First-principles data

HSE06 hybrid DFT predicts that wolframite-type MgMoO4 in P2/c has a calculated band-gap energy of 3.95 eV. As measured, MgMoO4 (C2/m) has an optical gap of 4.97 eV (the energy at which the edge's Urbach tails converge, from 100 to 500 K, by optical absorption, on a single crystal).
r2SCAN meta-GGA predicts that La2Os3Al in R-3m has a theoretical density of 12.50 g/cc, an energy relative to competing phases of 85 meV/atom, an atomisation energy per atom of 6.16 eV/atom and a DOS(E_F) of 0.76 per eV per atom.
r²SCAN+rVV10 predicts that BaCrH₃ in Pm3̄m has a theoretical density of 4.78 g/cc, an atomisation energy per atom of 2.92 eV/atom and a DOS(E_F) of 0.195 per eV per atom.
HSE06 hybrid DFT gives K2TiOS2 in C2/c a calculated minimum direct band gap of 2.55 eV.
r2SCAN meta-GGA predicts that α-tin(II) selenide has a m_h* along the heaviest direction of 0.69 m_e, a VB1–VB2 splitting at the VBM of 0.41 eV, a minimum energy separation to the next conduction band for states near the CBM of 0.58 eV, a smallest energy separation to the next band among states near the valence band maximum of 0.05 eV and an average in-plane electron effective mass (r2SCAN) of 0.18 m_e. In the lab, it shows a hole mass of 0.15 m_e (orthorhombic, distorted NaCl).
r2SCAN meta-GGA predicts that ZrAuIn in F4̄3m has an electronic dielectric constant of 20.73, a min ω_opt(Γ) of 154 1/cm and a maximum phonon frequency ω_max of 185 1/cm.
DFT (PBE) gives MgPtSn in F-43m (wavelength: 633, thickness: 10) a CIELAB b* of 47, a C* of 47, an α_sol (flat surface) of 28 %, a luminous transmittance in daylight (10 nm film) of 65 %, a hyperbolic window width ΔE of 0.00 eV and a 633 nm reflectivity contrast between light polarizations of 0 points.
r2SCAN meta-GGA gives CoRu₂Ga₃Ge₂ in P1̄ an E_f of -0.28 eV/atom.
the Bethe-Salpeter equation (on r²SCAN's bands) predicts that Cs₃PO₂S₂ in Pnma (gap: G0W0) has a lowest singlet exciton binding energy from the Bethe–Salpeter equation of 1.098 eV, an E(first bright exciton) − E(S_1) of 11 meV, an energy spacing from the lowest singlet exciton (S_1) to the first nondark one of 11 meV, a total oscillator strength of the first bright excitonic transition of 0.23 per nm³, an oscillator strength of the first bright exciton along its strongest polarization direction of 0.7 per nm³ and an exciton singlet–triplet splitting of 434.8 meV.
r²SCAN+D4 gives Sc(SCN)₂Cl in C2/m a wavenumber of the softest optical phonon of 73 1/cm, a max. Gamma-point phonon frequency (incl. LO/TO splitting) of 2194 1/cm, a summed width of the hyperbolic frequency windows of 300 1/cm and a lowest polar transverse optical phonon frequency ω_TO of 73 1/cm.
r²SCAN+rVV10 predicts that BaH₂S₂ in R3̄m has a net magnetic moment μ of 0.00 Bohr magnetons per atom.
r²SCAN+rVV10 gives Hg3Se2Br2 in I213 a theoretical density of 7.50 g/cc, an energy relative to competing phases of -49 meV/atom and an atomisation energy per atom of 1.96 eV/atom. Measurements on Hg3Se2Br2 (monoclinic, C2/m) find a density of 7.577 g/cm³ (X-ray density).
r2SCAN meta-GGA gives CsGaF₃ in P3̄m1 an average volume per atom of 23.6 A^3/atom.
r2SCAN meta-GGA gives Ba₂CaGa₆ in P6/mmm a net magnetic moment μ of 0.00 Bohr magnetons per atom.
r2SCAN meta-GGA gives Sc2O2S in P-3m1 an average volume per atom of 13.5 A^3/atom. Measurements on Sc2O2S (P63/mmc) find a volume of 13.43 Å³/atom (diffraction).
r2SCAN meta-GGA predicts that Zr₂RhCu in Fm3̄m has a net magnetic moment μ of 0.00 Bohr magnetons per atom.